crystal & symmetry & case & functional & volume [Å³ per atom] & experiment \\
\hline
orthorhombic Fe$_4$Co$_3$Ni & #25 & +1% biaxial strain in the (010) plane & DFT (PBEsol) & 11 & - \\
tetragonal LaPd$_2$As$_2$ & #123 & - & PET-OMat-S (machine-learned potential) & 20 & - \\
arsenopyrite-type RuSbS & - & +1.5% uniaxial strain along [010] & PET-MAD-S 1.6 (machine-learned potential) & 19 & - \\
Al4Se3S & P3m1 & - & SevenNet-0+D3(BJ) (machine-learned potential) & 24 & - \\
D023 ZrAl3 & I4/mmm & at 10 GPa & PET-OMat-S (machine-learned potential) & 16 & ZrAl3 (I4/mmm) at ambient pressure: volume = 17.28 Å³/atom (diffraction) \\
orthorhombic InAuO & #67 & at 1.5 GPa & DFT (PBE) & 21 & - \\
tetragonal TiTaC$_2$ & #123 & - & DFT (PBE) & 11 & - \\
monoclinic Li$_5$Ni$_2$Fe$_5$O$_{12}$ & #5 & - & PBE+U & 9 & - \\
LiCAF (LiCAF) & - & +0.75% biaxial strain in the (0001) plane & DFT (PBEsol) & 12 & unstrained LiCaAlF6 (P-31c): volume = 11.63 Å³/atom (diffraction) \\
orthorhombic TiNb & #65 & +2% biaxial strain in the (010) plane & DFT (PBEsol) & 17 & - \\
rhombohedral RuCo$_3$Si$_8$ & #166 & at 7.5 GPa & DFT (r2SCAN) & 13 & - \\
MgScGaO4 & R3m & +0.8% biaxial strain in the (0001) plane & PET-OMAD-S (machine-learned potential) & 11 & - \\